At the PET-MAD-S 1.6 (machine-learned potential) level, GaAlP2 (P3m1) (-1.6% uniaxial strain along [0001]) (remark: without LO-TO splitting) shows a highest phonon wavenumber at q = 0 (without LO–TO splitting) of 438 cm⁻¹.

At the DFT (PBEsol) level, MgO3Ti (R3m) shows a calculated density of 3.443 g/cm³, a mean NN distance of 1.869 Å, an a-axis lattice constant of 5.374 Å, a c of 6.952 Å and an average of the 12 shortest interatomic distances from the Mg site of 2.692 Å. Experimentally, MgO3Ti (hexagonal, R-3) has a density of 3.85 g/cm³ (298 K).

At the DFT-LDA level, CsF3Mo (Pm-3m) (remark: doubtful) shows a volume per atom of 15.1 Å^3/atom.

At the PBE+D3(BJ) level, Ga2NP (P-6m2) (with the lattice vectors of Al2NP) (remark: doubtful) shows a density of states within about 0.2 eV of the Fermi energy of 0.053 states/eV per atom.

At the DFT-LDA level, Hf2OSi (R-3m) shows a heat of formation of -1.52 eV per atom.

At the MACE-MPA-0 (machine-learned potential) level, MgO6Zn5 (R3) (remark: without LO-TO splitting) shows a highest phonon wavenumber at q = 0 (without LO–TO splitting) of 506 cm⁻¹.

At the SevenNet-0 (machine-learned potential) level, HgSeTeZn (Pmm2) shows a volume per atom of 30.1 Å^3/atom.

At the vdW-DF-cx level, HfO4V (P-4m2) shows a highest spin moment of any atom of 1.018 μ_B.

According to DFT-LDA, Cu3In4Ni5 (P3m1) (+2% [0001] uniaxial strain, lateral dimensions fixed) has a density of states within about 0.4 eV of the Fermi energy of 0.563 states/eV per atom.

According to DFT-LDA, C2HfTi (P4/mmm) has a volume per atom of 11.0 Å^3/atom.

At the DFT (PBEsol) level, CTa (P63/mmc) shows a density of states within about 0.2 eV of the Fermi energy of 0.415 states/eV per atom and a mean carrier speed at the Fermi energy of 6.362 10⁵ m/s.

According to DFT (PBEsol), AlGa3Sb4 (P3m1) has a volume per atom of 28.6 Å^3/atom.

According to PBE0@PBE, β-N4Si3 (P63/m) has a calculated lowest direct bandgap of 6.684 eV. Measurements on N4Si3 (Fd-3m) find a band gap of 5.05 eV.

According to DFT (PBE), CaO4S (F-43m) (-2% uniaxial strain parallel to [111]) has an electron effective mass of 0.70 m₀.

At the PET-OMat-S (machine-learned potential) level, AsLiMg (P4/nmm) shows a bulk modulus K of 52 GPa.

According to RPBE, BaNiS2 (P4/nmm) (+2% uniaxial strain parallel to [110]) (remark: doubtful) has a density of states within about 0.2 eV of the Fermi energy of 0.492 states/eV per atom.

According to DFT (PBEsol), rock-salt VO (Fm-3m) (-3% biaxial strain in the (110) plane) has a volume per atom of 9.0 Å^3/atom. Experimentally, unstrained VO (Fm-3m) has a volume of 8.74 Å³/atom (diffraction).

At the r2SCAN+rVV10 level, SSeTi (P-3m1) (with the lattice vectors of MoSSe) shows a N(EF) of 0.193 states/eV per atom.

According to r2SCAN meta-GGA, Co2Ta (Fd-3m) (remark: doubtful; without LO-TO splitting) has a highest phonon wavenumber at q = 0 (without LO–TO splitting) of 381 cm⁻¹.

At the DFT-LDA level, Au2CuInSn2 (Immm) shows a density of states within about 0.2 eV of the Fermi energy of 0.372 states/eV per atom.

At the DFT-LDA level, rock-salt SbSc (Fm-3m) shows an elastic stiffness coefficient c44 of 24.50 GPa, a νH of 0.279, a speed of sound (longitudinal, polycrystalline) of 4.742 km s⁻¹, an aggregate shear-wave velocity VS of 2.626 km s⁻¹ and a Debye temperature from elastic constants of 303.8 K.

At the DFT (PBE) level, Al2O6PbZr (R32) shows a heat of formation of -2.54 eV per atom.

According to RPBE, Ga3O6Sc (Cm) has a volume per atom of 11.4 Å^3/atom.

According to DFT (PBEsol), B2 LaMg has a volume per atom of 29.8 Å^3/atom. In experiments on it, the volume is 31.17 Å³/atom (diffraction).

At the SCAN level, zinc-blende InP (under biaxial strain of +1% in the (001) plane) shows a directionally averaged hole effective mass (harmonic mean) of 0.118 m₀. In experiments on unstrained InP (F-43m), the hole mass is 0.6 m_e (300 K).

According to DFT (PBEsol), AgCl3Li2 (Immm) ((100) in-plane biaxial strain of +2.4%, no out-of-plane cell relaxation) has a mean NN distance of 2.584 Å, a minimum first-shell coordination distance d_min of Li of 2.542 Å and a first-shell Li bond distance (max.) of 2.685 Å.

At the DFT (PBE) level, a two-dimensional crystal of InSe (in-plane εxx = εyy = -2%) shows a calculated lowest direct bandgap of 1.808 eV.

At the HSE06 hybrid DFT level, V2SbTe (P-6m2) (on the lattice of Cr2SbTe) shows a highest spin moment of any atom of 2.321 μ_B.

At the PET-OMat-S (machine-learned potential) level, zinc-blende CdSe (F-43m) (+3% [001] uniaxial strain, lateral dimensions fixed) (remark: without LO-TO splitting) shows a highest phonon wavenumber at q = 0 (without LO–TO splitting) of 148 cm⁻¹. In experiments on unstrained CdSe (zincblende, F-43m), the zone-centre TO phonon is 169 cm⁻¹ (300 K).

At the DFT (PBEsol) level, AuCs2F4 (I4/mmm) (under biaxial strain of -1.2% in the (001) plane) shows a density of states within about 0.2 eV of the Fermi energy of 0.382 states/eV per atom, an E(ε) − E(0) of 1.510 meV/atom and a mean in-plane stress σ∥ (positive = tensile) of -0.474 GPa.

At the DFT-LDA level, a two-dimensional crystal of InS shows an E_vac − E_VBM of 6.61 eV.

At the DFT (PBEsol) level, NbSi4TiV2 (Pmmm) (under biaxial strain of -2% in the (010) plane) shows a volume per atom of 13.4 Å^3/atom.